r2SCAN gives Sm5CuBi3 [P6_3/mcm] an average volume per atom of 28 Å3/atom.
PBEsol against the same mixture predicts that Ag3Mg8Al3S14 [P2_1] (compare: mixture) has a PBEsol energy relative to the mixture of competing phases of 47 meV/atom.
r2SCAN gives Zr5RuSn2 [I4/mcm] (remark: the magnetic order is undecided) a largest atomic magnetic moment of 0.11 μ_B, a Js of 0.06 T, a magnitude of the spin polarisation P at the Fermi energy of 9 % and a lowest energy among non-FM spin configurations, referenced to FM of 2 meV per magnetic atom.
r²SCAN+rVV10 predicts that CsBaCl3 [P4/mbm] has an average volume per atom of 39 Å3/atom.
HSE06 gives 1T-HfSe2 [P-3m1] a theoretical band-gap energy of 1.2 eV. Experiment gives HfSe2 (P-3m1) a band gap of 1.1 eV.
r2SCAN predicts that RbNa2Zn3As3 [P-62m] has an E_form of -0.5 eV/atom.
r2SCAN gives zinc-blende MnSe [F-43m] a theoretical band-gap energy of 2.2 eV. Experiment gives MnSe (F-43m) a band gap of 3.4 eV (film).
HSE06 gives TlAsTeO6 [P312] a theoretical lowest direct bandgap of 3.47 eV.
HSE06 gives Cs2LiTlF6 [Fm-3m] a theoretical lowest direct bandgap of 5.45 eV.
HSE06 gives RbPbSbF6 [Imm2] a theoretical lowest direct bandgap of 5.52 eV.
r2SCAN gives Mn8Ni5Rh3 [Pm-3m] a largest atomic magnetic moment of 3.77 μ_B, a Js of 2.07 T, a magnitude of the spin polarisation P at the Fermi energy of 82 % and a lowest energy among non-FM spin configurations, referenced to FM of 111 meV per magnetic atom.
PBE gives MgTiBeB6 [P6mm] a volumetric mass density of 3.18 g/cm^3, a decomposition energy (negative if stable) of 116 meV/atom, a cohesive energy of 5.65 eV/atom and a Fermi-level density of states of 0.29 per eV per atom.
r2SCAN predicts that ReNi2Ir3 [P-62m] has an average volume per atom of 13 Å3/atom.
r²SCAN+U gives V2MoO6 [P4_2/mnm] a largest atomic magnetic moment of 1.13 μ_B, a Js of 0.50 T, a magnitude of the spin polarisation P at the Fermi energy of 100 % and a lowest energy among non-FM spin configurations, referenced to FM of 15 meV per magnetic atom.
PBE predicts that ReMn3H2 [P-3m1] has a magnetic moment per atom of 0.0 μB/atom.
AFQMC on cohesion (against r²SCAN) gives CaCdF4 [P4/mmm] a ΔE_coh (AFQMC − DFT) of -0.09 eV/atom.